First-principles data

CoNi7 (space group Fm-3m) | MACE-MPA-0 (machine-learned potential) | average volume per atom: 11 Å^3/atom
MgZn5O6 (space group C222), -1.6% biaxial strain in the (010) plane | DFT (r2SCAN) | average volume per atom: 12 Å^3/atom
Sc2W2BC2 (space group P1) | hybrid DFT (HSE06) | average volume per atom: 13 Å^3/atom
LaBi2O4Cl (space group P4/mmm), (001)-plane biaxial strain: +1% | r²SCAN+rVV10 | average volume per atom: 18 Å^3/atom
SnAt2 (space group R-3m) | DFT (LDA) | average volume per atom: 41 Å^3/atom
ordered Ti0.5Zr0.5O2 (space group C2/m), uniaxial [001] strain of +3% | DFT-PBEsol | average volume per atom: 13 Å^3/atom
BiTe (space group Fm-3m), (001)-plane biaxial strain: -1.5% | PET-OMat-S (machine-learned potential) | average volume per atom: 34 Å^3/atom; vs measured: unstrained BiTe (Fm-3m): volume 33.85 Å³/atom (diffraction)
Sn2TiGe3Se12 (space group P1) | DFT (r2SCAN) | average volume per atom: 30 Å^3/atom
MgCoPI (space group Pmm2) | DFT (r2SCAN) | average volume per atom: 26 Å^3/atom
TiIrCuAl5 (space group P3m1) | PET-OMat-S (machine-learned potential) | average volume per atom: 16 Å^3/atom
La2NiAl4Ge2 (space group I4/mmm) | DFT (r2SCAN) | average volume per atom: 20 Å^3/atom
AlPTe2Se2 (space group P1) | DFT (r2SCAN) | average volume per atom: 31 Å^3/atom
Heusler TiNi2Al, (001)-plane biaxial strain: +0.8% | DFT (r2SCAN) | average volume per atom: 13 Å^3/atom
NiCu5Sn2 (space group Pmm2) | SevenNet-l3i5 (machine-learned potential) | average volume per atom: 14 Å^3/atom
Zr2C (space group P-3m1) | hybrid DFT (HSE06) | average volume per atom: 17 Å^3/atom
ZrTi5N8 (space group Cmmm) | MACE-MPA-0 (machine-learned potential) | average volume per atom: 11 Å^3/atom
CuCr2S4 (space group C2/m) | DFT-PBEsol (remark: not the ground state) | average volume per atom: 14 Å^3/atom; vs measured: CuCr2S4 (Fd-3m): volume 16.91 Å³/atom (diffraction)
RbCdBiBr6 (space group P312) | DFT (r2SCAN) | average volume per atom: 39 Å^3/atom
CsLaCdCl6 (space group P312) | DFT (r2SCAN) | average volume per atom: 37 Å^3/atom
H5NCl2 (space group Imm2) | DFT (LDA) | average volume per atom: 12 Å^3/atom
Zr4SnC2Se (space group P-6m2), -1.5% biaxial strain in the (0001) plane | DFT-PBEsol | average volume per atom: 16 Å^3/atom
CrGa (space group P2_1) | DFT-PBEsol (remark: doubtful: it relaxed to a cell whose proportions differ from the given one's by over 8%) | average volume per atom: 13 Å^3/atom; vs measured: CrGa (R-3m): volume 13.78 Å³/atom (diffraction)
NbIr2Co (space group P4/mmm) | SevenNet-0 (machine-learned potential) | average volume per atom: 14 Å^3/atom
Al2InAs3 (space group Cmc2_1), uniaxial [001] strain of +0.75% | DFT (r2SCAN) | average volume per atom: 25 Å^3/atom